First-principles data

- C, isolated sheet, under an in-plane biaxial strain of -2.4%: LCBOP (force field) (remark: without LO-TO splitting) highest phonon wavenumber at q = 0 (without LO–TO splitting) 1729 cm-1
- hexagonal-diamond Ge (P63/mmc), under uniaxial strain of +0.8% in the [11-20] direction: DFT-PBEsol (remark: without LO-TO splitting) highest phonon wavenumber at q = 0 (without LO–TO splitting) 287 cm-1; vs measured: unstrained Ge (4-layer polytype, P63/mmc): highest zone-centre phonon 299 cm⁻¹ (powder, Raman)
- TiTaC (R3m): MACE-MPA-0 (machine-learned potential) (remark: without LO-TO splitting) highest phonon wavenumber at q = 0 (without LO–TO splitting) 551 cm-1
- ordered AlP0.5As0.5 (R3m): GFN1-xTB (tight binding) (remark: without LO-TO splitting) highest phonon wavenumber at q = 0 (without LO–TO splitting) 393 cm-1
- Mo2Al (Fm-3m): EAM (force field) (remark: without LO-TO splitting) highest phonon wavenumber at q = 0 (without LO–TO splitting) 281 cm-1
- Na3SbS4 (I-43m), under uniaxial strain of -1% in the [111] direction: DFT-PBEsol (remark: without LO-TO splitting) highest phonon wavenumber at q = 0 (without LO–TO splitting) 372 cm-1
- NaYZr2O6 (Pmm2): SevenNet-l3i5 (machine-learned potential) (remark: without LO-TO splitting) highest phonon wavenumber at q = 0 (without LO–TO splitting) 735 cm-1
- A7 Sb: DFT-r2SCAN (remark: without LO-TO splitting) highest phonon wavenumber at q = 0 (without LO–TO splitting) 157 cm-1; vs measured: highest zone-centre phonon 149.2 cm⁻¹ (rhombohedral beta-phase (grey arsenic type), Raman spectroscopy)